Computed values

Q: What does SevenNet-0 (machine-learned potential) give for Ni5Co [P-62m]?
A: The mean atomic volume is 10.9 Å³/atom.

Q: What does r2SCAN+rVV10 give for palladium diselenide [P2_1/c] (under biaxial strain of +1% in the (001) plane)?
A: The mean atomic volume is 22.1 Å³/atom.
In experiments on unstrained PdSe2 (Pbca), the volume is 21.20 Å³/atom (diffraction).

Q: What does HSE06 give for TlRb2CsCl6 [R3]?
A: The mean atomic volume is 38.1 Å³/atom.

Task: estimate the vdW-DF2 result for nickel disilicide [Fm-3m] (+2% strain applied along the [110] axis).
Answer: mean atomic volume 14.8 Å³/atom
In experiments on unstrained NiSi2 (Fm-3m), the volume is 13.17 Å³/atom (diffraction).

Task: estimate the r²SCAN result for kesterite NiCu2GeS4.
Answer: mean atomic volume 17.5 Å³/atom

Task: estimate the PET-OMAD-S (machine-learned potential) result for barium zinc oxide [R-3m].
Answer: mean atomic volume 21.9 Å³/atom
Measurements on BaZnO2 (P3121) find a volume of 17.00 Å³/atom (diffraction).

Task: estimate the r2SCAN+SOC result for Sr2YScPt4Zn2 [C222].
Answer: mean atomic volume 22.0 Å³/atom

Q: What does r2SCAN+SOC give for Sr6SSe3Te2 [C2/m]?
A: The mean atomic volume is 32.6 Å³/atom.

Task: estimate the PET-OMat-S (machine-learned potential) result for rock-salt barium monotelluride [Fm-3m] (under biaxial strain of -1.5% in the (110) plane).
Answer: mean atomic volume 43.7 Å³/atom
Experimentally, unstrained BaTe (Fm-3m) has a volume of 42.62 Å³/atom (diffraction).

Task: estimate the PBEsol result for Ca3SrN4H2 [P1].
Answer: mean atomic volume 15.1 Å³/atom

Task: estimate the PBEsol result for AlIrRuZr [Imm2].
Answer: mean atomic volume 15.3 Å³/atom

Task: estimate the HISS result for CdSn3SSe3 [R3m].
Answer: mean atomic volume 26.6 Å³/atom